Measurements on LiCH3O3 (Pna21) find a = 9.986, b = 6.488, c = 4.852 Å (single crystal, 290 K, single-crystal X-ray diffraction, on the paper's own axes). lithium formate monohydrate (LiCH$_{3}$O$_{3}$) (at 1 GPa) was studied in r²SCAN+D3(BJ) (remark: doubtful), where its lattice constant b equals 6.050 Å. Within PBEsol, Mn$_{2}$OSe (space group R-3m) (at 5 GPa) is found to have a change in volume of -4.181 %. Ta2Mo2O11 (space group R-3m) was studied in HSE03, where its calculated band gap equals 3.74 eV. Within PBE+D3(BJ), Nb$_{3}$Se$_{2}$Te$_{4}$ (space group P3m1) is found to have a formation energy of -0.55 eV per atom. InAlO3 (space group P63/mmc) (+0.5% uniaxial strain along [0001]) was studied in PET-OMat-S (machine-learned potential), where its volume equals 11.3 Å³ per atom. Within MACE-MPA-0+D3(BJ) (machine-learned potential), Yb2SO (space group P4/mmm) is found to have a formation energy of -2.63 eV per atom. Bi$_{2}$SbSe$_{3}$ (space group P3m1) was studied in PBE+D3(BJ), where its density equals 7.603 g/cm³, its mean distance to the nearest neighbour equals 2.906 Å, its lattice constant a equals 4.163 Å, its lattice constant c equals 22.60 Å and its mean distance from the Se site to its first shell of neighbours equals 2.939 Å. Within r²SCAN+rVV10, Al$_{4}$TeSe$_{2}$S (space group P3m1) (+0.75% shear strain between [1-100] and [0001]) is found to have a calculated smallest direct gap of 1.815 eV. Within MACE-MPA-0+D3(BJ) (machine-learned potential), ordered SnSe$_{1.25}$S$_{0.75}$ (space group Cm) (+3% uniaxial strain along [001]) is found to have a volume of 25.0 Å³ per atom. In experiments on unstrained TiN (Fm-3m), the volume is 9.49 Å³/atom (diffraction). rock-salt TiN (+0.75% biaxial strain in the (001) plane) was studied in r²SCAN+rVV10, where its volume equals 9.5 Å³ per atom. MoSnSe$_{4}$ (space group P-3m1) was studied in PBE+D3(BJ), where its volume equals 22.0 Å³ per atom. Within LDA (VWN), KCo2Zn9 (space group P6/mmm) (at 9 GPa) is found to have a density of states within about 0.4 eV of the Fermi level of 0.647 states/eV per atom. Cu$_{2}$HfSrSb$_{4}$ (space group P4mm) (at 6 GPa) was studied in PW91, where its density of states within about 0.2 eV of the Fermi level equals 0.353 states/eV per atom. Within PET-OMAD-S (machine-learned potential), InKSTe (space group Pmm2) is found to have a formation energy of -0.68 eV per atom. Within PBE, ordered Al$_{0.5}$Ga$_{0.5}$P (space group P3m1) is found to have a hole mass (harmonic mean over directions) of 0.312 m_e. Experiment gives Si0.5Ge0.5 (alloy, amorphous) an optical gap of 1.43 eV (film, hydrogenated a-Si,Ge:H, about 50 at.% Ge, magnetron sputtered, Tauc plot). ordered Si$_{0.5}$Ge$_{0.5}$ (space group P6$_{3}$mc) (-4.5% biaxial strain in the (11-20) plane) was studied in HSE06, where its calculated band gap equals 0.00 eV. Within SCAN, CuRh (space group P-6m2) (+1% biaxial strain in the (0001) plane) is found to have a density of states within about 0.2 eV of the Fermi level of 1.016 states/eV per atom, a mean Fermi velocity of 3.621 10⁵ m/s, a spin polarisation near the Fermi level of -41.28 %, a largest spin moment on one atom of 0.479 μB, an energy relative to the unstrained cell of 1.937 meV/atom and a mean in-plane stress, positive in tension of 4.058 GPa. Within PBE, RuPd2NiGe2 (space group P-4m2) (+0.5% biaxial strain in the (001) plane) is found to have a calculated band gap of 0.00 eV. Within LDA, CuPtWTi (space group P4mm) is found to have a density of states within about 0.2 eV of the Fermi level of 1.091 states/eV per atom and a mean Fermi velocity of 2.014 10⁵ m/s. As measured, unstrained Fe2O3 (R-3c) has a volume of 10.06 Å³/atom (diffraction). Within PBEsol, Fe2O3 (space group R-3c) (-0.8% biaxial strain in the (0001) plane) (remark: doubtful: the cells may be in different spin or electronic states, so their differences needn't come from the stated change) is found to have a volume of 8.5 Å³ per atom. Within HSE06@PBE, ordered Ge$_{0.5}$Si$_{2.5}$N$_{4}$ (space group Pm) (-0.75% biaxial strain in the (100) plane) is found to have a calculated band gap of 5.82 eV. CdO2Sr (space group R-3m, no. 166) (on the lattice of SrCaO2) was studied in HSE06@PBE, where its calculated smallest direct gap equals 3.788 eV. TiSiC$_{2}$ (space group P3m1) was studied in PBEsol, where its hole mass (harmonic mean over directions) equals 1.439 m_e, its shear modulus (Hill average) equals 75.45 GPa, its Young's modulus (Hill average) equals 199.9 GPa, its elastic constant C11 equals 340.1 GPa and its elastic constant C12 equals 120.7 GPa. Within PET-MAD-S 1.6 (machine-learned potential), Ti$_{6}$Hf$_{2}$CN$_{3}$ (space group C2/m) (-3% uniaxial strain along [100]) is found to have an energy relative to the unstrained cell of 1.448 meV/atom and a uniaxial stress, positive in tension of 0.797 GPa.